Computed values

* GaAl2B2N5 (R3m), -2.25% biaxial strain in the (0001) plane: r²SCAN volume 8.5 Å³ per atom
* RhCoP (P4/nmm): r²SCAN lattice constant a 3.514 Å, lattice constant c 5.709 Å, density 9.083 g/cm³, mean distance to the nearest neighbour 2.221 Å
* Sc2IrCo (Fm-3m): PBEsol+SOC net magnetic moment 0.06 μB per atom
* InGa4P2As3 (R3m), at 2 gigapascals: HSE06 calculated smallest direct gap 1.586 eV
* Mg3CdSSeTe2 (Cm), at 1 gigapascals: r²SCAN volume 28.7 Å³ per atom
* K2PbBr4 (C2/m): PBEsol lowest optical phonon at the zone centre (negative if imaginary) 40.76 cm⁻¹, mean electronic relative permittivity 3.594, long-wavelength refractive index (mean over directions) 1.896
* Ca4Sn3As5 (Cm): rev-vdW-DF2 density of states within about 0.4 eV of the Fermi level 0.377 states/eV per atom
* HgZn3S2Te2 (P3m1): Stillinger-Weber (force field) bulk modulus 85 GPa
* Co4Al4SiGe (C2/m): HSE12 calculated band gap 0.00 eV
* Cs3RhF6 (R-3): r²SCAN (remark: doubtful) mean electron effective mass 2.24 electron masses
* CaYIr2Ga (Imm2), sheared by +4.5% between the [001] and [100] axes: r²SCAN mean distance to the nearest neighbour 2.703 Å, shortest distance from Ir to its first shell of neighbours 2.547 Å, longest distance from Ir to its first shell of neighbours 3.104 Å
* tantalum(IV) selenide (R-3m): rVV10 volume 23.2 Å³ per atom [expt.: TaSe2 (P63/mmc): volume = 21.67 Å³/atom (diffraction)]
* 2H-tungsten(IV) telluride: r2SCAN+rVV10 volume 25.8 Å³ per atom
* CsZn2 (Imma): r²SCAN volume 38.1 Å³ per atom
* chromium gallium carbide (C2/m): r²SCAN density of states within about 0.4 eV of the Fermi level 0.677 states/eV per atom, spin polarisation near the Fermi level 49.13 %, largest spin moment on one atom 2.043 μB
* CaClI (C2/m), -3% uniaxial strain along [001]: SCAN calculated band gap 4.63 eV
* AlInSbBi (Pmm2), -1.6% (010) biaxial strain: r²SCAN (remark: without LO-TO splitting) highest zone-center phonon frequency 303 cm⁻¹
* ZrVW2 (P4/mmm), at the lattice parameters of NbVW2: HSE12 (remark: without LO-TO splitting) highest zone-center phonon frequency 341 cm⁻¹
* Al4P2AsSb (Amm2): M06-2X calculated band gap 3.27 eV
* FeNi5 (P-62m): HSE06 volume 11.3 Å³ per atom
* La3P2S (Immm): OFR2 density of states within about 0.2 eV of the Fermi level 0.291 states/eV per atom
* B6N5As (Pmm2): SevenNet-0 (machine-learned potential) (remark: without LO-TO splitting) highest zone-center phonon frequency 1104 cm⁻¹
* delafossite silver aluminium oxide (R-3m), -1.5% (10-10) biaxial strain: r²SCAN energy relative to the unstrained cell 7.481 meV/atom, mean in-plane stress, positive in tension -7.202 GPa
* InGa2AlAs4 (R3m): r²SCAN density 4.990 g/cm³, mean distance to the nearest neighbour 2.472 Å, lattice constant a 4.083 Å, lattice constant c 40.16 Å, mean distance from the As site to its 4 nearest neighbours 2.505 Å